Calculated properties

Hg3PI3 in Pm / LDA / theoretical smallest valence-to-conduction band gap at the same k-point 0.597 eV
Heusler MnCo₂Ge, +1.6% biaxial strain in the (001) plane, other dimensions held / GGA-PBEsol / total magnetic moment per atom 1.25 Bohr magnetons per atom [experiment: unstrained MnCo2Ge (Fm-3m): saturation moment per atom = 1.27 μB (low temperature compared to Tc, SQUID magnetometry)]
Cu4SiGeTe6 in Cm, -2.4% biaxial strain in the (100) plane, other dimensions held / HSE / theoretical electronic band gap 0.00 eV
Rh2NiCuAl4 in Amm2, at 20 GPa / GGA-PBEsol / volume 11.7 Å³ per atom
SnPb₃O₆ in R3 / rev-vdW-DF2 / second-order elastic constant C33 36.31 GPa / second-order elastic constant C44 27.77 GPa / ν_VRH 0.304
Cs₃MoO₃H₃ in R3, +2% uniaxial strain along [1-100] / MACE-MPA-0 (machine-learned potential) (remark: doubtful: the cell's symmetry or starting geometry may have kept it from a lower structure) / elastic strain energy 0.851 meV/atom / stress along the uniaxial loading direction (positive for tension) 0.627 GPa
HgI in I4/mmm, -3% biaxial strain in the (001) plane, other dimensions held / rev-vdW-DF2 / theoretical electronic band gap 0.82 eV [experiment: HgI (I4/mmm): band gap = 2.37 eV (at 300 K, by optical absorption, on a single crystal)]
Ti2MnFe in Fm-3m / HISS / density of states within about 0.4 eV of the Fermi energy 0.460 states/eV per atom / spin polarization near EF 5.18 % / maximum local spin moment 0.748 μB
C15 EuRh₂ / BEEF-vdW / volume 19.0 Å³ per atom [experiment: volume = 17.73 Å³/atom (diffraction)]
HfZr₃S₃Se₅ in Cm, +1.5% shear strain between [010] and [100] / SevenNet-0+D3(BJ) (machine-learned potential) / elastic strain energy 0.140 meV/atom / τ 0.126 GPa
Pb₂HfSnO₆ in P4/mmm / DD-r2SCANH / theoretical smallest valence-to-conduction band gap at the same k-point 4.024 eV / median of the energy distribution of optical transitions 7.832 eV
Pd₅InSb in P4/mmm / BEEF-vdW / ΔEf -0.46 eV atom⁻¹